crystal & space group & system & theory & remark & result & experimental value \\
\hline
Hf2TiN3 & Immm, No. 71 & - & DFT-r2SCAN & - & formation energy -1.9 eV per atom & - \\
La4NiIr3 & Pm, No. 6 & - & PET-OMat-S (machine-learned potential) & - & shear modulus (Hill average) 15.27 GPa; Young's modulus (Hill average) 41.07 GPa; highest zone-centre vibration of the computed cell 251.6 cm⁻¹; energy of mixing from LaIr and LaNi in the R-3m structure -7.182 meV/atom; Poisson's ratio (Hill average) 0.345; longitudinal speed of sound in a polycrystal 2.790 km/s & - \\
Pd2AuZn & Cmmm & - & vdW-DF3-opt1 & - & density of states within about 0.4 eV of the Fermi level 0.284 states/eV per atom & - \\
Al2Te5 & I4/m, No. 87 & - & DFT-r2SCAN & - & lowest optical phonon at the zone centre (negative if imaginary) 72.71 cm⁻¹; mean lattice thermal conductivity at 300 K 2.808 W/(m K); lattice thermal conductivity across the c axis at 300 K 2.325 W/(m K); lattice thermal conductivity along the c axis at 300 K 3.775 W/(m K); mean lattice thermal conductivity at 300 K with a single isotope of each element 2.858 W/(m K) & - \\
SiO2 & R32, No. 155 & at 20 GPa & DFT-PBEsol & without LO-TO splitting & highest zone-center phonon 1252 cm⁻¹ & SiO2 (rutile (stishovite), P42/mnm) at ambient pressure: highest zone-centre phonon = 967 cm⁻¹ (Raman scattering) \\
MoTeS4 & P2/m, No. 10 & +2% biaxial strain in the (100) plane & HSEsol & - & largest spin moment on one atom 1.870 μB & - \\
Fr2RbBiF6 & Fm-3m, No. 225 & - & DFT-r2SCAN & - & formation energy -2.8 eV per atom & - \\
ordered Ge0.125Si0.875 & P3m1, No. 156 & -1.5% biaxial strain in the (10-10) plane, other dimensions held & r2SCANh & - & calculated smallest direct gap 1.593 eV & - \\
Zn2Ga3AlO8 & R-3m, No. 166 & - & MGGAC & - & electron effective mass 0.29 electron masses & - \\
Ba3CaFe2O9 & P-3m1, No. 164 & - & PBEsol+SOC & - & magnetic moment 0.0 μB per atom & - \\
TaIrSi & F-43m, No. 216 & -0.75% biaxial strain in the (001) plane & WC & - & energy relative to the unstrained cell 1.830 meV/atom; mean in-plane stress, positive in tension -2.085 GPa & - \\
Sc3Ru3BP2 & P-62m, No. 189 & - & PET-OMat-S (machine-learned potential) & - & volume 14 Å³ per atom & - \\
Pb2ScNbO6 & P4/mmm, No. 123 & - & PET-OMat-S (machine-learned potential) & - & lowest optical phonon at the zone centre (negative if imaginary) -202.3 cm⁻¹ & - \\
ScAl4AgSe8 & R3m, No. 160 & - & PET-MAD-S 1.6 (machine-learned potential) & - & formation energy -1.0 eV per atom & - \\
CuAgHgGeS3Te & P1, No. 1 & - & r2SCAN+D3(BJ) & doubtful: the gap is so narrow that the bands may be inverted & hole mass (harmonic mean over directions) 0.217 m_e & - \\
Cs2RuClBr5 & I4mm, No. 107 & - & mBEEF & - & magnetic moment 0.2 μB per atom & - \\